Computed values

crystal, space group, case, method, remark, result, measured
AuInLa₃Mg₂Pt₂, Amm2, "neutral lanthanum interstitial (Laᵢ), 36-atom simulation cell", MS-PBEl, -, D(E) averaged from about 0.4 eV below to about 0.4 eV above E_F 0.637 states/eV per atom, -
MgPt₂Si₂, C2/m, "neutral carbon interstitial defect (Cᵢ), 30-atom simulation cell", OFR2, -, D(E) averaged from about 0.4 eV below to about 0.4 eV above E_F 0.268 states/eV per atom, -
CrCo2Zn2, I4/mmm, "neutral Cr vacancy, 25-atom cell", DFT-r2SCAN, -, D(E) averaged from about 0.4 eV below to about 0.4 eV above E_F 0.766 states/eV per atom, -
AuFe₂Ga₄PtRh₈, I4/mmm, -, HSE12s, doubtful: it relaxed to a cell whose proportions differ from the given one's by over 8%, D(E) averaged from about 0.4 eV below to about 0.4 eV above E_F 0.264 states/eV per atom; spin polarisation near the Fermi level -20.33 %; max. atomic spin moment m_s 3.816 Bohr magnetons, -
La3Ru2Sn7, P2/m, "neutral Sn-on-Ru antisite, 24-atom cell", DFT-HSE06, -, D(E) averaged from about 0.4 eV below to about 0.4 eV above E_F 0.424 states/eV per atom, -
O₃RuSr, I4/mcm, "silicon replacing oxygen (SiO) (6-fold site), 1 of 24 replaced", BEEF-vdW, -, D(E) averaged from about 0.4 eV below to about 0.4 eV above E_F 0.412 states/eV per atom; spin polarisation near the Fermi level -37.39 %; M_tot per cell 14 Bohr magnetons; max. atomic spin moment m_s 1.455 Bohr magnetons, -
Al₅CuHf, P4/mmm, -, r2SCAN-L, -, D(E) averaged from about 0.4 eV below to about 0.4 eV above E_F 0.416 states/eV per atom, -
MoS₇SeTi₂Zr, Cm, -, DFT-HSE06, -, D(E) averaged from about 0.4 eV below to about 0.4 eV above E_F 0.158 states/eV per atom; spin polarisation near the Fermi level 84.99 %; max. atomic spin moment m_s 1.464 Bohr magnetons, -
HfZrCoSi2, I-4m2, -, PBEsol+SOC, -, D(E) averaged from about 0.4 eV below to about 0.4 eV above E_F 0.806 states/eV per atom; max. atomic spin moment m_s 0.791 Bohr magnetons; max. abs. orbital moment on a single atom 0.036 Bohr magnetons, -
awaruite (FeNi₃), -, -, DFT-r2SCAN, -, D(E) averaged from about 0.4 eV below to about 0.4 eV above E_F 0.611 states/eV per atom; spin polarisation near the Fermi level -62.25 %; max. atomic spin moment m_s 3.140 Bohr magnetons, "ordered moment 2.97 μB (for Fe, neutron diffraction)"
AuBa₅Rh₂, Fmmm, -, HSE12, -, D(E) averaged from about 0.4 eV below to about 0.4 eV above E_F 0.501 states/eV per atom, -
AuSn₃Sr₂Zn₄, C222, "silver replacing zinc (AgZn) (site 2 of 3), 1 of 12 replaced", HISS, -, D(E) averaged from about 0.4 eV below to about 0.4 eV above E_F 0.268 states/eV per atom, -
NpAl2, Fd-3m, "neutral Np-on-Al antisite, 24-atom cell", TASK, "doubtful: the cells may be in different spin or electronic states, so their differences needn't come from the stated change", D(E) averaged from about 0.4 eV below to about 0.4 eV above E_F 1.128 states/eV per atom; spin polarisation near the Fermi level 51.42 %; M_tot per cell 35.94 Bohr magnetons; max. atomic spin moment m_s 4.174 Bohr magnetons, -
GdNi₂, Fd3̄m, "yttrium replacing gadolinium (YGd), 1 of 8 replaced", DFT-PBEsol, -, D(E) averaged from about 0.4 eV below to about 0.4 eV above E_F 0.699 states/eV per atom; spin polarisation near the Fermi level -3.04 %; M_tot per cell 49.55 Bohr magnetons; max. atomic spin moment m_s 6.991 Bohr magnetons, -
AlC₃Ta₄ MAX phase, -, "lanthanum replacing tantalum (LaTa) (6-fold site), dopant: La, 4.17%", DFT-r2SCAN, -, D(E) averaged from about 0.4 eV below to about 0.4 eV above E_F 0.261 states/eV per atom, -
MoNi₂Ti₃, P4/mmm, -, DFT (LDA), -, D(E) averaged from about 0.4 eV below to about 0.4 eV above E_F 1.108 states/eV per atom, -
Ni2In3, P-3m1, "V substituting for Ni, 1 in 12", DFT-HSE06, -, D(E) averaged from about 0.4 eV below to about 0.4 eV above E_F 0.286 states/eV per atom; spin polarisation near the Fermi level 5.97 %; max. atomic spin moment m_s 2.849 Bohr magnetons, -
body-centered cubic V, -, "substitutional lead atom (Pb_{V}), 1 of 54 replaced", DFT-HSE06, -, D(E) averaged from about 0.4 eV below to about 0.4 eV above E_F 1.057 states/eV per atom, -
ordered Ta₀.₁₂₅Nb₀.₈₇₅, I4/mmm, -, DFT (LDA), -, D(E) averaged from about 0.4 eV below to about 0.4 eV above E_F 1.425 states/eV per atom, -
Mn2AlB2 MAB phase, Cmmm, "Sn substituting for Al, 1 in 5", MS-B86bl, -, D(E) averaged from about 0.4 eV below to about 0.4 eV above E_F 0.424 states/eV per atom, -
CoPd, P3m1, "Zn substituting for Co (site 1 of 6), 16.7% Zn", r2SCAN+rVV10, -, D(E) averaged from about 0.4 eV below to about 0.4 eV above E_F 0.831 states/eV per atom; spin polarisation near the Fermi level -53.32 %; M_tot per cell 11.41 Bohr magnetons; max. atomic spin moment m_s 2.114 Bohr magnetons, -
B₄CrFeNb₄, P4/m, -, DFT-HSE06, -, D(E) averaged from about 0.4 eV below to about 0.4 eV above E_F 0.220 states/eV per atom; spin polarisation near the Fermi level -5.20 %; max. atomic spin moment m_s 2.804 Bohr magnetons, -
C₇Hf₃NbTa₃, P1, -, DFT-HSE06, -, D(E) averaged from about 0.4 eV below to about 0.4 eV above E_F 0.221 states/eV per atom, -
TiNbPdZn, P4mm, "neutral Ti-on-Pd antisite, 32-atom cell", DFT-r2SCAN, -, D(E) averaged from about 0.4 eV below to about 0.4 eV above E_F 0.827 states/eV per atom, -
FeSi, Pm-3m, "Cu substituting for Si, 1 in 16", DFT-r2SCAN, -, D(E) averaged from about 0.4 eV below to about 0.4 eV above E_F 0.232 states/eV per atom, -
W3MoCrN5, P3m1, -, HSEsol, doubtful: the cell's symmetry or starting geometry may have kept it from a lower structure, D(E) averaged from about 0.4 eV below to about 0.4 eV above E_F 0.485 states/eV per atom, -
Mo₅Nb₂V, I4/mmm, "tantalum replacing niobium (Ta_{Nb}), dopant: Ta, 25%", DFT (LDA), -, D(E) averaged from about 0.4 eV below to about 0.4 eV above E_F 0.642 states/eV per atom, -
SrCa5Ag6, P2/m, "neutral Ca vacancy (site 1 of 3), 24-atom cell", DFT-PBEsol, -, D(E) averaged from about 0.4 eV below to about 0.4 eV above E_F 0.611 states/eV per atom, -
orthorhombic B₂Ru, -, "silicon replacing ruthenium (SiRu), dopant: Si, 12.5%", HSE12, -, D(E) averaged from about 0.4 eV below to about 0.4 eV above E_F 0.148 states/eV per atom, -
Cu3Sn, P63/mmc, "Ga substituting for Cu, 1 in 18", DFT-r2SCAN, -, D(E) averaged from about 0.4 eV below to about 0.4 eV above E_F 0.237 states/eV per atom, -
Ba₂Mg₃Si₄, P1̄, "gallium replacing silicon (GaSi) (site 2 of 4), 1 of 16 replaced", DFT-r2SCAN, -, D(E) averaged from about 0.4 eV below to about 0.4 eV above E_F 0.228 states/eV per atom, -
MoReS₈Sn₂, P1, "antimony replacing tin (SbSn) (site 1 of 2), 1 of 6 replaced", DFT-HSE06, -, D(E) averaged from about 0.4 eV below to about 0.4 eV above E_F 0.196 states/eV per atom, -